{"formula": "lanthanum copper oxytelluride", "sg": "P4/nmm, tetragonal", "xc": "an optimally tuned hybrid with spin-orbit coupling", "calculated energy gap [eV]": 2.3, "observed": "band gap = 2.3 eV (ZrCuSiAs type)"}
{"formula": "Ba6Bi6O17", "sg": "Immm, orthorhombic", "xc": "r²SCAN", "mass density [g/cc]": 7.76, "decomposition energy ΔEd (compound minus competing phases) [meV atom⁻¹]": 60, "cohesive energy (E_coh) [eV atom⁻¹]": 4.52, "Fermi-level density of states [per eV per atom]": 0.11}
{"formula": "SrBi2Te4", "sg": "R-3m, rhombohedral", "xc": "r²SCAN+rVV10", "position of the strongest Raman peak above 50 cm⁻¹ [cm⁻¹]": 107, "dS/dΩ of the strongest Raman line with ω > 50 cm⁻¹ [10⁻⁹ per cm and steradian]": 54936.8, "total Raman scattering efficiency above 50 cm⁻¹ (excluding LO modes) [10⁻⁹ per cm and steradian]": 100923, "area of the dominant Raman line normalised to that of the whole spectrum [%]": 54, "highest Γ-point phonon frequency without LO–TO splitting [cm⁻¹]": 148}
{"formula": "barium tetratitanate", "sg": "Pmmn, orthorhombic", "xc": "r²SCAN", "interband spacing to the next-higher band at the electron band edge [eV]": 0.09, "minimum VB1–VB2 splitting over states near the VBM [eV]": 0.00, "mh* along the lightest direction [m_e]": 3.07, "effective hole mass mh* along the direction of largest mass [m_e]": 27.76, "energy separation between the VBM and the opposite-spin valence band edge [eV]": 0.00, "separation ΔE between the top valence band and the next lower band at the hole band edge [eV]": 0.00}
{"formula": "AlSiS", "sg": "R-3m, rhombohedral", "xc": "HSE06", "calculated energy gap [eV]": 1.5}
{"formula": "Mo3Sb2O12", "sg": "P21/c, monoclinic", "xc": "HSE06", "calculated energy gap [eV]": 3.9}
{"formula": "alpha-lithium antimonide", "xc": "r²SCAN", "bulk modulus [GPa]": 30}
{"formula": "Cu3SbSe4", "sg": "I-42m", "xc": "r²SCAN", "ħω_p (r²SCAN) [eV]": 1.79, "300 K resistivity of 8-nm-wide square nanowires calculated with the r²SCAN functional [μΩ-cm]": 122.5, "ρph(77 K) from Ziman's resistivity formula [μΩ-cm]": 13.88, "electron transport lifetime τtr at 300 K (Drude model, r2SCAN) [fs]": 20.8, "phonon-limited temperature coefficient of resistivity α (r2SCAN, 300 K) [% per K]": 0.350, "maximum-to-minimum directional resistivity ratio from the r²SCAN functional": 1.46}
{"formula": "HgAl2Te4", "sg": "I-4, tetragonal", "xc": "r²SCAN", "mass density [g/cc]": 5.51, "decomposition energy ΔEd (compound minus competing phases) [meV atom⁻¹]": -22, "cohesive energy (E_coh) [eV atom⁻¹]": 2.87, "observed": "density = 5.81 g/cm³ (defect chalcopyrite (uncertain))"}
{"formula": "CdAsP", "sg": "Pna21, orthorhombic", "case": "temperature: 300, mass of: Cd, mass: 65.4", "xc": "Boltzmann equation in r²SCAN, with Cd's mass set to 65.4", "r2SCAN Boltzmann-transport lattice thermal conductivity κ_lat at 300 K, averaged over x, y and z, with the mass of one element artificially changed [W/m·K]": 8.28, "lattice thermal conductivity along the most conductive direction at 300 K (BTE, r2SCAN, atomic mass of one element changed) [W/m·K]": 8.85, "κ_lat along the lowest-conductivity axis (T = 300 K, BTE, r²SCAN, mass of one atomic species changed) [W/m·K]": 7.65, "ratio of κph along the most conductive direction to that along the least conductive at 300 K with one element assigned a different mass (Boltzmann transport, r²SCAN meta-GGA)": 1.16, "direction-averaged κL at 300 K without isotope scattering (r2SCAN phonon BTE, modified atomic mass for one element) [W/m·K]": 8.34, "average phonon linewidth-to-frequency ratio at 300 K from the r2SCAN Boltzmann transport equation with the mass of one element modified [%]": 1.09}
{"formula": "WSb14O24", "sg": "P1, triclinic", "xc": "HSE06", "atomic volume [Å3/atom]": 19}
{"formula": "Y4TiN5", "sg": "I4/mmm, tetragonal", "case": "(110) slab", "xc": "r²SCAN", "E_surf [J m-2]": 0.9}
{"formula": "magnesium indium sulfide", "sg": "Imma, orthorhombic", "case": "carriers: holes", "xc": "a thermal average over PBEsol's bands (fitted to HSE06's, with spin-orbit coupling)", "remark": "not converged", "m*h,cond (HSE06 bands) [m_e]": 1.664}
{"formula": "K2HgSnSe4", "sg": "I-42m, tetragonal", "xc": "r²SCAN", "a-axis lattice thermal conductivity at 300 K (r2SCAN, phonon BTE) [W/m·K]": 0.44, "lattice thermal conductivity along the b axis at 300 K (BTE, r2SCAN) [W/m·K]": 0.44, "lattice thermal conductivity along [001] at 300 K obtained by solving the BTE with r2SCAN force constants [W/m·K]": 1.16, "mean free path above which phonons carry half of the heat at 300 K (Boltzmann transport, r²SCAN) [nm]": 8.0, "isotropic average of the lattice thermal conductivity tensor at 300 K without isotopic disorder (phonon Boltzmann equation, r2SCAN meta-GGA) [W/m·K]": 0.69, "Γ_4ph/Γ_total of heat-carrying phonons at 300 K (r2SCAN, BTE) [%]": 17.3}
{"formula": "suredaite (PbSnS3)", "xc": "full matrix elements in PBEsol, on HSE06's bands", "hole mobility calculated with full matrix elements [cm² V⁻¹ s⁻¹]": 44}
{"formula": "NaPt2Se3", "sg": "P63mc", "xc": "AMSET without the carriers' screening of phonons (r²SCAN's bands fitted to HSE06's, with spin-orbit coupling)", "AMSET electron drift mobility at T = 900 K [cm² V⁻¹ s⁻¹]": 21, "(S²σ)_max (n-type, T = 900 K, AMSET) [μW/(cm K²)]": 33.5, "n-type Seebeck coefficient S (10¹⁹ cm⁻³, 900 K, AMSET) [μV K⁻¹]": -497, "peak n-type ZT at 900 K with an assumed lattice thermal conductivity": 1.55, "μe (AMSET, 900 K, second-best axis) [cm² V⁻¹ s⁻¹]": 29, "1/τ_POP (electrons, pure crystal, 900 K) [per ps]": 115.4}
{"formula": "YGaN2", "sg": "Pmma", "xc": "r²SCAN", "mass density [g/cc]": 5.49, "cohesive energy (E_coh) [eV atom⁻¹]": 5.14}
{"formula": "chalcopyrite BeSnAs2", "xc": "r²SCAN", "formation enthalpy [eV atom⁻¹]": -0.3}
{"formula": "MgGa2Te4", "sg": "I-4, tetragonal", "case": "temperature: 300", "xc": "Boltzmann equation in PET-MAD, on a structure that the potential relaxed and DFT didn't", "coherence fraction κC/κL at 300 K (MLIP, BTE) [%]": 1.00, "relative weight of the four-phonon channel in the scattering of phonons that carry heat, from MLIP-based Boltzmann transport at 300 K [%]": 8.0, "MLIP-BTE mean free path Λ50 at 50% thermal conductivity accumulation at 300 K [nm]": 88.3, "κph(300 K) along a from Boltzmann transport with a machine-learned force field [W/m·K]": 4.16, "lattice thermal conductivity along the b axis at 300 K from the Boltzmann transport equation with a machine-learning potential [W/m·K]": 4.16, "phonon thermal conductivity along the c axis at 300 K from the BTE with an ML potential [W/m·K]": 5.90}
{"formula": "AgBSe2", "sg": "C2", "xc": "r²SCAN+rVV10", "formation enthalpy [eV atom⁻¹]": -0.1}
{"formula": "perovskite LuGaO3", "xc": "r²SCAN", "magnetic moment [μB/atom]": 0.0}
{"formula": "GaAlN2", "sg": "P3m1", "xc": "r²SCAN", "electron band mass [m_e]": 0.25}
{"formula": "gamma-indium(III) selenide", "sg": "P61, hexagonal", "xc": "r²SCAN", "max. AOFM for longitudinal acoustic waves [10⁻¹⁵ s³/kg]": 102.10, "max. Brillouin FOM (n⁷p²/ρv) [10⁻⁹ m² s/kg]": 1821.8, "pressure derivative of the average refractive index (dn/dP) [10⁻³ per GPa]": 49.22, "maximum stress-optic constant C [per TPa]": 21.67}
{"formula": "CuAl3As2Te2", "sg": "P-4m2, tetragonal", "xc": "HSE06", "calculated Eg^dir [eV]": 1.59, "calculated electronic band gap Eg with SOC included [eV]": 1.44, "mass density [g/cc]": 4.53, "decomposition energy ΔEd (compound minus competing phases) [meV atom⁻¹]": 17}
{"formula": "Cs2V5O13", "sg": "I4mm", "xc": "r²SCAN+U", "bulk modulus [GPa]": 19}
{"formula": "Sr2Ca3Bi4", "sg": "P21/c, monoclinic", "case": "(11-1) slab", "xc": "r²SCAN+rVV10", "E_surf [J m-2]": 0.7}
{"formula": "Ba3Ga2N4", "sg": "Pnna, orthorhombic", "xc": "HSE06", "atomic volume [Å3/atom]": 18, "observed": "volume = 18.23 Å³/atom (diffraction)"}
{"formula": "Ba3Sn2", "sg": "P43212", "xc": "r²SCAN", "mass density [g/cc]": 5.36, "decomposition energy ΔEd (compound minus competing phases) [meV atom⁻¹]": -3, "cohesive energy (E_coh) [eV atom⁻¹]": 3.33}
{"formula": "1T-silicon ditelluride", "sg": "P-3m1, trigonal", "xc": "r²SCAN, from the Fermi surface", "mean free-carrier plasma frequency ωpl [eV]": 3.60}
{"formula": "ZrV2O7", "sg": "Pa-3", "xc": "r²SCAN", "frequency of the most intense infrared-active mode [cm⁻¹]": 793, "IR intensity of the strongest mode [km/mol per formula unit]": 10961, "volume-normalized sum of all IR mode intensities [km/mol per Å³]": 114.50, "ratio of strongest-line to total infrared intensity (I_max/I_tot) [%]": 54, "highest Γ-point phonon frequency without LO–TO splitting [cm⁻¹]": 1046, "observed": "highest zone-centre phonon = 1023 cm⁻¹ (powder, 295 K, Raman)"}
{"formula": "CaLaCrTiO6", "sg": "Cm, monoclinic", "xc": "a learned potential, harmonic, on a structure that the potential relaxed and DFT didn't", "minimum optical mode frequency at Γ from a machine-learning force field (MLFF, imaginary modes negative) [cm⁻¹]": 73, "highest Γ-point phonon frequency without LO-TO splitting (machine-learning potential) [cm⁻¹]": 804, "lowest vibrational wavenumber among modes that double the unit cell (machine-learned force field, negative when imaginary) [cm⁻¹]": -87, "wavenumber of the largest imaginary mode from a machine-learned force field (written as negative, 0 if absent) [cm⁻¹]": -87, "phonon ω_max (MLIP) [cm⁻¹]": 807}
{"formula": "Zr3SiO8", "sg": "I-42m, tetragonal", "xc": "r²SCANh", "remark": "without LO-TO splitting", "maximum zone-center phonon frequency (no LO-TO splitting) [cm⁻¹]": 859}